First-principles data

Task: estimate the r2SCAN+U, at 300 K with vibrations result for monoclinic Ta₂NiMg₂O₈ (space group C2/c).
Answer: atomic volume at room temperature with phonon contributions (r2SCAN+U) 11.08 Å^3/atom

Task: estimate the r2SCAN+U, at 300 K with vibrations result for tetragonal NiLa₂O₄ (space group P4₂/ncm).
Answer: atomic volume at room temperature with phonon contributions (r2SCAN+U) 13.83 Å^3/atom
Experiment gives NiLa2O4 (P42/ncm) a volume of 13.51 Å³/atom (diffraction).

Q: What does r2SCAN+U, at 300 K with vibrations give for orthorhombic V₂MgO₅ (space group Cmcm)?
A: The atomic volume at room temperature with phonon contributions (r2SCAN+U) is 12.75 Å^3/atom.

Task: estimate the r2SCAN+U, at 300 K with vibrations result for triclinic CuGd₃O₆ (space group P-1).
Answer: atomic volume at room temperature with phonon contributions (r2SCAN+U) 13.51 Å^3/atom

Task: estimate the r2SCAN+U, at 300 K with vibrations result for CrGeO4 (space group I41md).
Answer: atomic volume at room temperature with phonon contributions (r2SCAN+U) 9.49 Å^3/atom

Task: estimate the r2SCAN+U, at 300 K with vibrations result for tetragonal NiMg₇O₈ (space group P4/mmm).
Answer: atomic volume at room temperature with phonon contributions (r2SCAN+U) 9.42 Å^3/atom

Q: What does r2SCAN+U, at 300 K with vibrations give for triclinic V₄MgO₁₀ (space group P-1)?
A: The atomic volume at room temperature with phonon contributions (r2SCAN+U) is 12.28 Å^3/atom.

Task: estimate the r2SCAN+U, at 300 K with vibrations result for MnMgO₃ ilmenite.
Answer: atomic volume at room temperature with phonon contributions (r2SCAN+U) 9.79 Å^3/atom